NbWS4 (P-6m2), +0.8% biaxial strain in the (0001) plane by rev-vdW-DF2 → near-Fermi-level density of states (DOS, window half-width ≈ 0.2 eV) 0.445 states/eV per atom, energy difference ΔE with respect to the unstrained lattice 1.827 meV/atom, average of the two in-plane principal stresses (tension taken as positive) 2.064 GPa
Th3In5 (Cmcm, No. 63) by DFT-PBEsol → formation enthalpy -0.39 eV per atom
Mn3PtNi8 (P4/mmm, No. 123), +3.6% biaxial strain parallel to (001), zero out-of-plane strain by DFT-PBE → net magnetic moment μ 1.29 μB per atom
ordered Cd0.25Zn0.75O (Amm2, No. 38) by GW (G0W0 from PBE) → calculated minimum direct energy gap 0.854 eV; vs lab value: Cd0.25Zn0.75O (alloy, P63mc): band gap 2.46 eV (film, near-band-edge luminescence)